Calculated properties

B1 CaSe, pressure: 4 GPa by DFT (LDA) => elastic constant C44 28.71 GPa, Poisson's ratio (Hill average) 0.256, longitudinal speed of sound in a polycrystal 5.503 km/s, transverse speed of sound in a polycrystal 3.151 km/s, elastic Debye temperature 366.7 K
CdZnSSe [P3m1], on the lattice of HgZnSSe by PET-OMAD-S (machine-learned potential) => elastic constant C44 19.22 GPa, Poisson's ratio (Hill average) 0.331, longitudinal speed of sound in a polycrystal 4.109 km/s, transverse speed of sound in a polycrystal 2.065 km/s, elastic Debye temperature 240.1 K
body-centered cubic Nb by DFT (PBEsol) => elastic constant C44 13.96 GPa, Poisson's ratio (Hill average) 0.434, longitudinal speed of sound in a polycrystal 4.947 km/s, transverse speed of sound in a polycrystal 1.689 km/s, elastic Debye temperature 220.7 K [expt.: C44 28.7 GPa (single crystal, 300 K), Poisson's ratio 0.38, longitudinal speed of sound 5068 m/s (293 K), transverse speed of sound 2.1 km/s (polycrystal, 293 K), Debye temperature 277 K (low-temperature limit)]
ZnGeN<sub>2</sub> [R-3m] by PET-MAD-S 1.6 (machine-learned potential) => elastic constant C44 59.51 GPa, Poisson's ratio (Hill average) 0.297, longitudinal speed of sound in a polycrystal 6.990 km/s, transverse speed of sound in a polycrystal 3.755 km/s, elastic Debye temperature 589.6 K
LaZn [Pm-3m] by DFT (PBEsol) => elastic constant C44 39.67 GPa, Poisson's ratio (Hill average) 0.283, longitudinal speed of sound in a polycrystal 3.635 km/s, transverse speed of sound in a polycrystal 2.000 km/s, elastic Debye temperature 226.7 K
Li<sub>2</sub>RhAl [F-43m] by DFT (PBEsol) => elastic constant C44 60.93 GPa, Poisson's ratio (Hill average) 0.302, longitudinal speed of sound in a polycrystal 5.575 km/s, transverse speed of sound in a polycrystal 2.969 km/s, elastic Debye temperature 419.3 K
ScYAlN<sub>3</sub> [P3m1] by MACE-MPA-0 (machine-learned potential) => elastic constant C44 111.6 GPa, Poisson's ratio (Hill average) 0.252, longitudinal speed of sound in a polycrystal 8.172 km/s, transverse speed of sound in a polycrystal 4.706 km/s, elastic Debye temperature 688.2 K
fluorite-type SrCl2 [Fm-3m] by DFT (PBEsol) => elastic constant C44 10.16 GPa, Poisson's ratio (Hill average) 0.326, longitudinal speed of sound in a polycrystal 4.267 km/s, transverse speed of sound in a polycrystal 2.170 km/s, elastic Debye temperature 240.0 K [expt.: C44 9.72 GPa, Poisson's ratio 0.327 (fluorite, 298 K, Hill average of single-crystal constants, Brillouin scattering elastic constants), longitudinal speed of sound 4.284 km/s (fluorite, 298 K, isotropic Hill average from single-crystal constants, Brillouin scattering elastic constants), transverse speed of sound 2.25 km/s (195 K, orientational average), Debye temperature 236.7 K (fluorite, single crystal, 298 K, from elastic constants, isotropic Hill average from single-crystal elastic constants, Brillouin scattering)]
Rh [Fm-3m] by DFT (PBE) => elastic constant C44 185.5 GPa, Poisson's ratio (Hill average) 0.252, longitudinal speed of sound in a polycrystal 6.165 km/s, transverse speed of sound in a polycrystal 3.551 km/s, elastic Debye temperature 486.5 K [expt.: C44 184 GPa (fcc, 300 K), Poisson's ratio 0.26 (fcc, 293 K), longitudinal speed of sound 6190 m/s, transverse speed of sound 3.64 km/s (polycrystal), Debye temperature 480 K (low-temperature value)]
TiMoN [I4<sub>1</sub>md] by MACE-MPA-0 (machine-learned potential) => elastic constant C44 100.3 GPa, Poisson's ratio (Hill average) 0.325, longitudinal speed of sound in a polycrystal 7.065 km/s, transverse speed of sound in a polycrystal 3.596 km/s, elastic Debye temperature 521.8 K
KBrF<sub>4</sub> [I4/mcm] by PET-OMAD-S (machine-learned potential) => elastic constant C44 9.53 GPa, Poisson's ratio (Hill average) 0.293, longitudinal speed of sound in a polycrystal 3.288 km/s, transverse speed of sound in a polycrystal 1.779 km/s, elastic Debye temperature 226.5 K
BaCu2Se2 [I4/mmm] by PET-OMAD-S (machine-learned potential) => elastic constant C44 20.57 GPa, Poisson's ratio (Hill average) 0.324, longitudinal speed of sound in a polycrystal 3.668 km/s, transverse speed of sound in a polycrystal 1.870 km/s, elastic Debye temperature 227.3 K
KCu<sub>2</sub>Se<sub>2</sub> [I4/mmm] by PET-OMAD-S (machine-learned potential) => elastic constant C44 16.92 GPa, Poisson's ratio (Hill average) 0.310, longitudinal speed of sound in a polycrystal 3.400 km/s, transverse speed of sound in a polycrystal 1.783 km/s, elastic Debye temperature 216.4 K
ordered Si<sub>0.5</sub>Sn<sub>0.5</sub> [P-6m2] by DFT (PBEsol) => elastic constant C44 27.74 GPa, Poisson's ratio (Hill average) 0.248, Vickers hardness (empirical estimate) 5.617 GPa, longitudinal speed of sound in a polycrystal 4.946 km/s, transverse speed of sound in a polycrystal 2.864 km/s, elastic Debye temperature 315.9 K
ordered Sc<sub>0.5</sub>In<sub>0.5</sub>N [P-4m2] by PET-OMat-S (machine-learned potential) => elastic constant C44 57.18 GPa, Poisson's ratio (Hill average) 0.338, longitudinal speed of sound in a polycrystal 6.062 km/s, transverse speed of sound in a polycrystal 3.000 km/s, elastic Debye temperature 403.1 K
AlWMoNi [F-43m] by DFT (PBEsol) => elastic constant C44 99.56 GPa, Drude plasma energy (mean over directions) 4.271 eV, resistivity times mean free path, ρλ (mean over directions) 9.635 10⁻¹⁶ Ω m², Poisson's ratio (Hill average) 0.363, longitudinal speed of sound in a polycrystal 5.406 km/s, transverse speed of sound in a polycrystal 2.504 km/s
Mg3P2 [P-3m1] by PET-OMat-S (machine-learned potential) => elastic constant C44 28.82 GPa, Poisson's ratio (Hill average) 0.312, longitudinal speed of sound in a polycrystal 6.521 km/s, transverse speed of sound in a polycrystal 3.405 km/s, elastic Debye temperature 420.4 K
YHg [Pm-3m] by DFT (PBEsol) => elastic constant C44 39.05 GPa, Poisson's ratio (Hill average) 0.335, longitudinal speed of sound in a polycrystal 3.377 km/s, transverse speed of sound in a polycrystal 1.682 km/s, elastic Debye temperature 193.1 K
K<sub>2</sub>PdBr<sub>4</sub> [P4/mmm] by PET-OMAD-S (machine-learned potential) => elastic constant C44 5.95 GPa, Poisson's ratio (Hill average) 0.253, longitudinal speed of sound in a polycrystal 2.404 km/s, transverse speed of sound in a polycrystal 1.381 km/s, elastic Debye temperature 142.3 K
ordered In<sub>0.25</sub>Al<sub>0.75</sub>P [I-42m] by PET-OMAD-S (machine-learned potential) => elastic constant C44 49.58 GPa, Poisson's ratio (Hill average) 0.291, Vickers hardness (empirical estimate) 5.720 GPa, longitudinal speed of sound in a polycrystal 6.466 km/s, transverse speed of sound in a polycrystal 3.508 km/s, elastic Debye temperature 418.7 K
xenotime YPO<sub>4</sub> [I4<sub>1</sub>/amd] by PET-OMAD-S (machine-learned potential) => elastic constant C44 72.06 GPa, Poisson's ratio (Hill average) 0.301, longitudinal speed of sound in a polycrystal 7.327 km/s, transverse speed of sound in a polycrystal 3.906 km/s, elastic Debye temperature 569.3 K
Ti<sub>2</sub>CuAl [P3m1] by EAM (force field) => elastic constant C44 25.29 GPa, Poisson's ratio (Hill average) 0.348, longitudinal speed of sound in a polycrystal 5.194 km/s, transverse speed of sound in a polycrystal 2.506 km/s, elastic Debye temperature 330.6 K
B2 CdAg by DFT (PBEsol) => elastic constant C44 59.08 GPa, Poisson's ratio (Hill average) 0.400
Tc [Fm-3m] by DFT (r2SCAN) => elastic constant C44 179.3 GPa, Drude plasma energy (mean over directions) 10.57 eV, resistivity times mean free path, ρλ (mean over directions) 3.547 10⁻¹⁶ Ω m², Poisson's ratio (Hill average) 0.301, longitudinal speed of sound in a polycrystal 6.705 km/s, transverse speed of sound in a polycrystal 3.577 km/s [expt.: Tc (hcp, P63/mmc): Poisson's ratio 0.31, longitudinal speed of sound 6220 m/s (polycrystal, 298 K), transverse speed of sound 3270 m/s (polycrystal, 298 K)]